At the DFT-PBEsol level, InGaAs₂ (P3m1) (remark: doubtful) shows a C44 of 26.09 GPa, a ν_VRH of 0.289, an empirical Vickers hardness estimate of 4.482 GPa, a v_L (polycrystal) of 4.275 km/s, a transverse sound velocity v_t of the polycrystalline aggregate of 2.330 km/s and a θ_D from the mean sound velocity of 263.3 K.

At the PET-OMat-S (machine-learned potential) level, CoPdSi₂ (P2₁) shows a bulk modulus K of 182 GPa.

When unstrained H2NiO2 (beta, brucite type, P-3m1) is measured, the highest zone-centre phonon is 3636 cm⁻¹ (powder, 300 K, FTIR transmission). At the vdW-DF-C09 level, β-H₂NiO₂ ((0001) in-plane biaxial strain of -0.75%) (remark: without LO-TO splitting) shows an ω_max(Γ) of 3457 cm^-1.

At the SevenNet-l3i5 (machine-learned potential) level, V₂CO (R3̄m) ((0001) in-plane biaxial strain of -4.5%) shows an E_strained − E_unstrained of 45.94 meV atom⁻¹ and a ⟨σ_∥⟩ (tension positive) of -17.14 GPa.

At the DFT-PBE level, CaTaNb₂O₆ (Amm2) shows an average volume per atom of 12.8 Å³ per atom.

According to PBE+U, NaCr₈O₁₃ (R3̄) has a total magnetic moment per atom of 1.04 μB/atom.

According to DFT-PBEsol, WMo₂SnTe₈ (Pm) (at 4 GPa) has a DOS near E_F (about ±0.4 eV) of 0.487 states/eV per atom.

When unstrained TeO3 (R-3c) is measured, a = 4.9, c = 13.02 Å (powder X-ray diffraction) and the density is 5.07 g/cm³. At the DFT-PBEsol level, β-tellurium trioxide ((0001) in-plane biaxial strain of -3%) shows a length of lattice vector a of 4.816 Å, a c of 13.39 Å, a ρ of 6.502 g/cm^3, an average distance from each atom to its closest neighbor of 1.930 Å, a minimum first-shell distance around Te of 1.930 Å and a longest Te–X distance (X = first-shell neighbor) of 1.930 Å.

In experiments on Ag2Te (P21/c), the formation enthalpy is -0.124 eV/atom (298.15 K). According to DFT-r2SCAN, hessite (silver telluride) has a formation energy per atom of -0.09 eV/atom.

According to DFT-PBEsol, Au7Cu (C2/m) (+3% biaxial strain in the (100) plane, other dimensions held) (remark: doubtful) has an E_strained − E_unstrained of 29.84 meV atom⁻¹.

At the DFT-r2SCAN level, YScGaN₃ (I4mm) (keeping the YScInN₃ lattice) shows a calculated direct band gap of 0.864 eV.

As measured, VCoSi (Pnma) has a volume of 12.23 Å³/atom (293 K, diffraction). At the CHGNet 0.3.0 (machine-learned potential) level, VCoSi (Pnma) shows an average volume per atom of 12.0 Å³ per atom.

At the CHGNet 0.3.0+D3(BJ) (machine-learned potential) level, rhombohedral barium titanate (ε_[0001] = -1.6%, uniaxial) shows an E_strained − E_unstrained of 2.287 meV atom⁻¹ and a uniaxial stress σ (positive in tension) of -3.439 GPa.

According to DFT-r2SCAN, AgCu2Sn (Pm) (+3.6% uniaxial strain along [001], other dimensions held) has an average distance from each atom to its closest neighbor of 2.683 Å, a minimum first-shell distance around Cu of 2.620 Å and a longest Cu–X distance (X = first-shell neighbor) of 3.421 Å.

At the DFT-HSE06 level, a two-dimensional crystal of ZnPb₂O₃ shows an EA of 1.75 eV.

According to DFT-PBE, LiInTe₂ (lithium indium telluride) (R3m) ((0001) in-plane biaxial strain of +1%) (remark: doubtful: it includes the strain energy of another functional's geometry) has an E_strained − E_unstrained of -2.474 meV atom⁻¹.

According to DFT-PBEsol, In₆As₅Sb (Cm) has a ρ of 5.606 g/cm^3, an average distance from each atom to its closest neighbor of 2.648 Å, a length of lattice vector a of 22.58 Å, a b of 4.353 Å, a c of 7.145 Å and a ∠(a, c) of the conventional cell of 90.02 °.

According to RPBE, CaSrSn₂O₆ (P4/mmm) (at 4 GPa) (remark: doubtful) has a m_h* (harmonic average over directions) of 1.035 m_e.

Measurements on unstrained LaAlO3 (Pm-3m) find a volume of 11.08 Å³/atom (diffraction). At the DFT-PBEsol level, cubic lanthanum aluminate (ε_[111] = +3%, uniaxial) shows an average volume per atom of 10.9 Å³ per atom.

When GaAs (F-43m) is measured, the Poisson's ratio is 0.24 and the longitudinal speed of sound is 5.09 km/s (298 K). When GaAs (phase not stated) is measured, the Knoop hardness is 750 kgf/mm² (single crystal, 25 g indentation load). According to DFT-PBEsol, 2H-gallium arsenide has a C13 of 29.13 GPa, a C33 of 155.1 GPa, a C44 of 34.57 GPa, a ν_VRH of 0.245, an empirical Vickers hardness estimate of 6.459 GPa and a v_L (polycrystal) of 4.891 km/s.

At the GFN1-xTB (tight binding) level, CoNiSi₄ (C2/m) (ε_[001] = -1.5%, uniaxial) shows an E_strained − E_unstrained of 0.785 meV atom⁻¹ and a uniaxial stress σ (positive in tension) of -1.273 GPa.

Experimentally, GaP0.6As0.4 (alloy, F-43m) has a smallest direct gap of 2.16 eV (polycrystal, 1e+17 carriers per cm³, 300 K, electroreflectance). At the PBE+D3(BJ) level, Ga₅P₃As₂ (R3m) shows a calculated direct band gap of 0.848 eV.

According to HSE06@PBE, KSbO₂ (R3̄m) has a calculated direct band gap of 2.518 eV.

At the PET-OMat-S (machine-learned potential) level, a two-dimensional crystal of InSe (indium monoselenide) (in-plane ε_xx = ε_yy = -2%) shows an E_strained − E_unstrained of 5.848 meV atom⁻¹ and a mean in-plane stress (σ_xx + σ_yy)/2 (negative in compression) of -1.344 N/m.